Simulation summary

[PBE] chromium(II) fluoride (CrF2) (space group C2/m, monoclinic): volume = 16.5 Å³ per atom; vs measured: CrF2 (P21/c): volume 12.96 Å³/atom (diffraction)
[r2SCAN] RbCr3O8 (space group C2/m, monoclinic): volume = 15.6 Å³ per atom
[r2SCAN] FeNiB2 (space group Pmn2_1, orthorhombic): volume = 8.0 Å³ per atom
[r2SCAN] WOsB4 (space group P-6m2, hexagonal): volume = 9.2 Å³ per atom
[r2SCAN] Ba2CaSi2O7 (space group P-42_1m, tetragonal): volume = 16.5 Å³ per atom
[r2SCAN] W4Co2Ni3Be3 (space group Amm2): volume = 11.4 Å³ per atom
[r2SCAN] NaEuW2O6 (space group Fm-3m): volume = 12.1 Å³ per atom
[PBE] UAu2Zn2 (space group I4/mmm): volume = 20.1 Å³ per atom
[r²SCAN+rVV10] thallium metavanadate (TlVO3) (space group Pbcm, orthorhombic): volume = 16.1 Å³ per atom
[r2SCAN] SrSO4 (space group P21/c): volume = 13.3 Å³ per atom; vs measured: SrSO4 (Pnma): volume 12.83 Å³/atom (diffraction)
[r²SCAN+U] Sr2FeO4 (space group C2/m, monoclinic): volume = 15.9 Å³ per atom
[r2SCAN] Na2LiSn (space group P6_3/mmc, hexagonal): volume = 27.0 Å³ per atom
[PBE] Na2ZnAs (space group Cmcm, orthorhombic): volume = 22.9 Å³ per atom
[r²SCAN+rVV10] MgMn2Bi2 (space group P4_2/nnm, tetragonal): volume = 28.1 Å³ per atom
[r2SCAN] rubidium hexafluoronickelate(IV) (Rb2NiF6) (space group P-3m1, trigonal): volume = 15.3 Å³ per atom; vs measured: Rb2NiF6 (Fm-3m): volume 16.83 Å³/atom (diffraction)
[r2SCAN] TiSi2S4Br3 (space group Imma, orthorhombic): volume = 29.3 Å³ per atom
[r²SCANh] SrCa2Bi2 (space group Cmc2_1, orthorhombic): volume = 36.0 Å³ per atom
[HSE06] BaWSiN4 (space group I-4, tetragonal): volume = 17.7 Å³ per atom
[r²SCAN+rVV10] Na5Mn2BiP2 (space group Cmcm, orthorhombic): volume = 24.9 Å³ per atom
[optB86b-vdW] Li2TeI6 (space group R-3, rhombohedral): volume = 34.5 Å³ per atom
[PBEsol] Rb3Sc2CrO6 (space group C2/m, monoclinic): volume = 13.8 Å³ per atom
[HSE06] NaHgF4 (space group I-4m2, tetragonal): volume = 16.7 Å³ per atom
[r2SCAN] ThMnCo4 (space group F-43m): volume = 14.5 Å³ per atom
[r²SCAN+U+rVV10] LiV2Cl6 (space group P312, trigonal): volume = 21.5 Å³ per atom